With HISS, we obtain for CrCu3Se4 in P-43m a volume per atom of 23 Å³/atom.

Calculations on YPt2Si2 in I4/mmm with HISS yield a volume per atom of 17 Å³/atom.

With HSE06, we obtain for Hf3C in Immm a D(E) averaged from about 0.2 eV below to about 0.2 eV above E_F of 0.549 states/eV per atom and a ⟨v_F⟩ of 4.462 10⁵ m/s.

With PET-OMat-S+D3(BJ) (machine-learned potential), we obtain for Sc4Se3SCl4 in Fmm2 a volume per atom of 24 Å³/atom.

Calculations on Sn2PtS6 in C2/m with OFR2 (remark: doubtful: it includes the strain energy of another functional's geometry) yield an E_f of -0.5 eV/atom.

Calculations on Mg5GaSn in P4/mmm with r²SCAN+SOC yield a volume per atom of 22 Å³/atom.

Calculations on Ga5P4Sb in Imm2 (+1% biaxial strain in the (100) plane, other dimensions held) with PBEsol yield an E(ε) − E(0) of 2.485 meV atom⁻¹ and a half-trace of the in-plane stress tensor (compression negative) of 1.807 GPa.

With TM, we obtain for ScHf4Ti in Amm2 (biaxial ε_∥ = -2.4%, (100) plane) a volume per atom of 21 Å³/atom.

With LAK, we obtain for LuAlO3 in Imma a calculated lowest direct bandgap of 5.324 eV.

With mBEEF, we obtain for W5TiAl2 in P-4m2 a volume per atom of 15 Å³/atom.

With PET-OMAD-S (machine-learned potential), we obtain for CoPdO2 delafossite a volume per atom of 10 Å³/atom.

With BEEF-vdW, we obtain for Sr4Zr3PbO12 in Im-3m a polycrystalline shear modulus in the Voigt-Reuss-Hill approximation of 79.21 GPa, a VRH Young's modulus of 199.2 GPa, an elastic stiffness coefficient c11 of 271.0 GPa, an elastic stiffness coefficient c12 of 70.04 GPa and an elastic stiffness coefficient c44 of 67.52 GPa.

With PET-MAD-S 1.6 (machine-learned potential), we obtain for LiBaSb in P4/nmm a volume per atom of 31 Å³/atom. Experiment gives LiBaSb (P63/mmc) a volume of 31.22 Å³/atom (293 K, diffraction).

Calculations on Pb2SnSeS2 in C2/c with vdW-DF3-opt1 (remark: doubtful: it includes the strain energy of another functional's geometry) yield an E_f of -0.6 eV/atom.

With DD-RSH-CAM, we obtain for Mg3NiO4 in Pm-3m (under uniaxial strain of -1.5% in the [110] direction) a maximum site-projected spin moment of 1.816 μB.

With LDA, we obtain for GaAl2Sb3 in P3m1 (external pressure of 8 GPa) a calculated lowest direct bandgap of 1.041 eV.

With PBEsol, we obtain for Sr2CaO3 in P-3m1 (biaxial ε_∥ = -1%, (0001) plane) an E(ε) − E(0) of 2.185 meV atom⁻¹ and a half-trace of the in-plane stress tensor (compression negative) of -2.049 GPa.

Calculations on NiSi2 in Fm-3m with r2SCAN yield a D(E) averaged from about 0.2 eV below to about 0.2 eV above E_F of 0.272 states/eV per atom and a ⟨v_F⟩ of 6.645 10⁵ m/s.

With rVV10, we obtain for MoOBr2I2 in C2/m (-0.75% biaxial strain in the (001) plane) a D(E) averaged from about 0.2 eV below to about 0.2 eV above E_F of 0.367 states/eV per atom, an E(ε) − E(0) of 1.424 meV atom⁻¹ and a half-trace of the in-plane stress tensor (compression negative) of -1.050 GPa.

With r²SCAN+D3(BJ), we obtain for PbGe5P6 in Cm a mass density of 4.614 g/cm³, a mean nearest-neighbor separation of 2.363 Å, a cell parameter a of 6.403 Å, a b lattice parameter of 11.09 Å, a c lattice constant of 7.958 Å and a lattice angle β of the conventional cell of 105.5 degrees.

With r2SCAN, we obtain for stannite-type Cu2HgGeTe4 a cell parameter a of 6.187 Å, a c lattice constant of 11.98 Å, a mass density of 6.594 g/cm³ and a mean nearest-neighbor separation of 2.613 Å. Experiment gives it a = 6.114, c = 11.928 Å (tetragonal) and a density of 6.783 g/cm³ (stannite, 300 K, X-ray).

Calculations on AlB2-type ScB2 in P6/mmm (-1.6% biaxial strain in the (0001) plane) with HSE12s yield a volume per atom of 10 Å³/atom. Experiment gives unstrained ScB2 (P6/mmm) a volume of 10.08 Å³/atom (diffraction).

Calculations on AuGa4AlSb6 in P3m1 with HSE06 (remark: doubtful: it includes the strain energy of another functional's geometry) yield an E_f of -0.2 eV/atom.

Calculations on HfRu2Ga in Immm with r2SCAN yield a volume per atom of 15 Å³/atom.

With PBEsol, we obtain for Ni2CuIn in P4/mmm a bulk modulus B of 166 GPa.

Calculations on Au2Al in Cmc21 with HISS yield a D(E) averaged from about 0.2 eV below to about 0.2 eV above E_F of 0.235 states/eV per atom.

Calculations on NbWCr2 in Fm-3m with r2SCAN yield a volume per atom of 14 Å³/atom.

With HSE06, we obtain for AgBTeSe in I212121 a calculated VBM–CBM gap of 1.9 eV.

Calculations on ordered MgS0.25Te0.75 in Cm (biaxial ε_∥ = +1%, (001) plane) with LDA yield a volume per atom of 30 Å³/atom.

Calculations on Ca2AgAu5Ga4 in Immm with PBEsol yield a volume per atom of 19 Å³/atom.

With PBEsol, we obtain for InGaPAs in P3m1 (biaxial ε_∥ = +0.8%, (10-10) plane) a frequency of the lowest Γ-point optical mode (negative values denote imaginary frequencies) of 33.36 cm^-1.

Calculations on K2AsOF5 in I4mm with r2SCAN yield a static relative permittivity of 5.